| compound | symmetry | method | remark | result | experiment |
|---|---|---|---|---|---|
| beta-pyrochlore O6Os2Rb | - | revTPSS | - | ΔE_f -1.12 eV/atom | - |
| argutite (GeO2) | - | SCAN | - | theoretical band gap 2.29 eV | optical gap 5.35 eV (rutile, direct-allowed transition) |
| rock salt SrTe | Fm-3m | PBE0 | - | aggregate shear modulus 21.8 GPa; effective isotropic Young modulus Y 54.0 GPa; orientation-averaged Poisson's ratio 0.238; C11 80.1 GPa; C12 11.5 GPa; C13 11.5 GPa | - |
| dioptase (CuSiO3·H2O) | - | r2SCAN+D4 | - | B_0 100 GPa | - |
| HLiO | P4/nmm | GGA-PBEsol | - | ΔE_f -1.59 eV/atom | formation enthalpy -487.23 kJ/mol (298 K) |
| akimotoite (MgO3Si) | R-3 | r²SCAN | - | cell length a 4.729 Å; lattice parameter c 13.536 Å | a = 4.746, c = 13.511 Å (akimotoite (ilmenite type), 298 K, X-ray diffraction) |
| α-GeSe | - | HSE06+D3 | D3 may have made this false | ε(0) 20.5 | - |
| β-Ge3N4 | - | r2SCAN+D4 | - | ΔE_f -0.23 eV/atom | Ge3N4 (phase not stated): formation enthalpy -65.3 kJ/mol, or -0.0967 eV/atom (298 K) |
| Ag2Y | I4/mmm | LAK | - | ΔE_f -0.18 eV/atom | formation enthalpy -79.8 kJ/mol (high-temperature direct synthesis calorimetry) |
| HfRh | Pm-3m | r²SCAN | - | total magnetic moment per atom 0.00 μB/atom | - |
| LiAl(PO4)(OH) | P-1 | r2SCANh | of the electrons alone, at long wavelengths | refractive index n 1.61; birefringence magnitude 0.0283 | refractive index 1.636 (montebrasite, at 589 nm, greatest principal value) |
| orthorhombic CuGeO3 | Pmma | BLYP | it relaxed far from the starting structure | V/N 19.0 Å³/atom | volume 11.95 Å³/atom (diffraction) |
| rock salt MgO | - | vdW-DF3-opt2 | - | longitudinal sound velocity 9.57 km/s; transverse sound velocity v_t 5.97 km/s; Debye temperature (Θ_D) 925 K | longitudinal speed of sound 9.71 km/s (298 K), transverse speed of sound 6.04 km/s (isotropic average), Debye temperature 942 K (298 K, from elastic constants, sound velocities) |
| 2H-AlN | - | vdW-DF3-opt2 | - | V/N 10.5 Å³/atom | volume 10.43 Å³/atom (diffraction) |
| hexagonal LuMnO3 | P63cm | vdW-DF2 | - | C33 306 GPa; C44 91.1 GPa; C66 55.4 GPa | - |
| hexagonal Si3Ti5 | - | r2SCAN+rVV10 | - | V/N 15.2 Å³/atom | volume 15.57 Å³/atom (diffraction) |
| frankdicksonite (BaF2) | - | HSE06+D3 | - | aggregate shear modulus 26.1 GPa; effective isotropic Young modulus Y 68.7 GPa; orientation-averaged Poisson's ratio 0.315; C11 96.4 GPa; C12 44.8 GPa; C13 44.8 GPa | shear modulus 25.5 GPa (fluorite, 298 K, Hill average, pulse superposition), Young's modulus 66.03 GPa (surface modulus of uncoated optical substrate), Poisson's ratio 0.309 (298 K, Hill average of single-crystal elastic constants), C11 89.1 GPa (single crystal, 300 K, adiabatic), C12 41 GPa (frankdicksonite, single crystal, 298 K) |
| Mn2O4Si | Pnma | r²SCAN | - | B_0 130 GPa | bulk modulus 128 GPa (300 K, isothermal, isotropic average) |
| Be2(BO3)(OH) | Pbca | RPBE | - | cell length a 4.498 Å; unit-cell edge length b 10.106 Å; lattice parameter c 12.505 Å | a = 4.436, b = 9.654, c = 12.347 Å (diffraction, on the paper's own axes) |
| alpha-As2Te3 | C2/m | DFT-LDA | - | aggregate shear modulus 26.2 GPa; effective isotropic Young modulus Y 63.7 GPa; orientation-averaged Poisson's ratio 0.217; C11 61.3 GPa; C12 12.4 GPa; C13 15.1 GPa | - |
| SrGa2S4 | Fddd | revPBE+D3 | - | V/N 22.8 Å³/atom | - |
| celestine (O4SSr) | Pnma | r²SCAN | - | theoretical minimum direct energy gap 7.07 eV | - |
| Mg2GeSe4 | Pnma | r²SCAN | - | cell length a 13.503 Å; unit-cell edge length b 7.856 Å; lattice parameter c 6.341 Å | - |
| calcite (CCaO3) | - | r²SCAN | - | B_0 83 GPa | bulk modulus 67 GPa (powder, synchrotron X-ray diffraction to 1.75 GPa) |
| NaCl-type SeSr | - | B3LYP | - | high-frequency dielectric constant 4.50 | electronic permittivity 4.33 (rock salt (B1)) |
| C15 LuRh2 | Fd-3m | r2SCAN0 | - | ΔE_f -0.91 eV/atom | - |
| MoO7TeZn2 | P21 | B3LYP | - | ΔE_f -1.70 eV/atom | - |
| AlB2-type B2Cr | - | MS2 | in its own antiferromagnetic order | total magnetic moment per atom 0.00 μB/atom | - |
| cubic MoNa2O4 | - | HSEsol | - | V/N 13.1 Å³/atom | volume 13.50 Å³/atom (298 K, diffraction) |
| BrIn | Cmcm | vdW-DF3-opt2 | - | theoretical band gap 1.02 eV | band gap 2.13 eV (single crystal, 2 K, wavelength-modulated absorption) |
| rock salt CoO | - | PBEsol+U | on the crystal relaxed again in that, with a U of 3.32 eV on Co | ε(0) 15.5 | static permittivity 13 (distorted rocksalt, antiferromagnetic, single crystal, dielectric spectroscopy) |
| Au2Er | I4/mmm | r²SCAN | - | V/N 20.2 Å³/atom | volume 19.94 Å³/atom (diffraction) |